{"formula": "Eu5Sn2As6", "sg": "Pbam", "measured": "volume = 27.68 Å³/atom (150 K, diffraction)", "xc": "PBE+U", "volume [Å3/atom]": 28.9}
{"formula": "chalcopyrite zinc germanium phosphide", "measured": "volume = 20.05 Å³/atom (diffraction)", "xc": "PET-MAD-S 1.6 (machine-learned potential)", "volume [Å3/atom]": 20.0}
{"formula": "hafnium silicate", "sg": "P-3m1", "measured": "HfSiO4 (I41/amd): volume = 10.73 Å³/atom (diffraction)", "xc": "LAK", "volume [Å3/atom]": 22.2}
{"formula": "manganese selenide", "sg": "P63/mmc", "measured": "MnSe (P63mc): volume = 24.70 Å³/atom (diffraction)", "xc": "PBEsol", "remark": "not the ground state", "volume [Å3/atom]": 17.6}
{"formula": "CoNiGeSi", "sg": "P21", "case": "+2.4% uniaxial strain parallel to [100]", "xc": "PET-OMat-S (machine-learned potential)", "volume [Å3/atom]": 12.0}
{"formula": "IrCo2Pt", "sg": "I-4m2", "case": "+1% biaxial strain in the (100) plane", "xc": "SevenNet-0 (machine-learned potential)", "volume [Å3/atom]": 13.1}
{"formula": "ordered Cd0.5Zn0.5Se", "sg": "P3m1", "xc": "Stillinger-Weber (force field)", "volume [Å3/atom]": 25.1}
{"formula": "Nb3Pt3SnGeSi2", "sg": "Pm", "xc": "rev-vdW-DF2", "volume [Å3/atom]": 17.5}
{"formula": "Li2PbSiO4", "sg": "P3121", "xc": "MACE-MPA-0 (machine-learned potential)", "volume [Å3/atom]": 12.1}
{"formula": "GeSi2O6", "sg": "C2", "xc": "PBEsol", "volume [Å3/atom]": 13.0}
{"formula": "ordered GaSb0.25As0.5P0.25", "sg": "P-42m", "xc": "PBE", "volume [Å3/atom]": 24.5}
{"formula": "lead(IV) sulfide", "sg": "I4/mcm", "case": "(100) biaxial strain, ε = -0.5%", "xc": "PBEsol", "volume [Å3/atom]": 22.8}
{"formula": "ordered Ge1.5Si1.5N4", "sg": "R3", "case": "(0001) biaxial strain, ε = -2.4%", "xc": "PET-OMAD-S (machine-learned potential)", "volume [Å3/atom]": 10.1}
{"formula": "PtIn2", "sg": "Fm-3m", "measured": "volume = 21.37 Å³/atom (diffraction)", "xc": "rSCAN", "volume [Å3/atom]": 21.8}
{"formula": "NiV2P2O10", "sg": "P21/c", "xc": "PBE+U", "volume [Å3/atom]": 11.7}
{"formula": "Ti6CN5", "sg": "C2/m", "case": "(100) biaxial strain, ε = +2.25%", "xc": "r2SCAN", "volume [Å3/atom]": 9.9}
{"formula": "CuTlO2", "sg": "R-3m", "case": "pressurized to 6 GPa", "xc": "LAK", "remark": "doubtful", "volume [Å3/atom]": 13.5}
{"formula": "BaCa2PbSe", "sg": "P4/mmm", "xc": "RPBE", "volume [Å3/atom]": 40.1}
{"formula": "ordered Cd0.5Zn0.5S0.5Se0.5", "sg": "Pmm2", "case": "(100) biaxial strain, ε = +1.5%", "xc": "MACE-MPA-0 (machine-learned potential)", "volume [Å3/atom]": 25.3}
{"formula": "ordered Hf0.5Zr0.5O2", "sg": "Pc", "case": "+1.5% uniaxial strain parallel to [001]", "xc": "PBEsol", "volume [Å3/atom]": 11.6}
{"formula": "ordered Hg0.5Zn0.5Ga2S4", "sg": "C2", "case": "pressurized to 3 GPa", "xc": "PET-OMAD-S (machine-learned potential)", "volume [Å3/atom]": 19.8}
{"formula": "zinc-blende Si0.5Ge0.5", "xc": "WC", "volume [Å3/atom]": 21.4}
{"formula": "Ni3Sn2Bi2", "sg": "C2/m", "case": "(001) biaxial strain, ε = -0.75%", "xc": "PET-OMat-S (machine-learned potential)", "volume [Å3/atom]": 19.6}
{"formula": "NbVN2", "sg": "Imm2", "xc": "PBE", "volume [Å3/atom]": 9.9}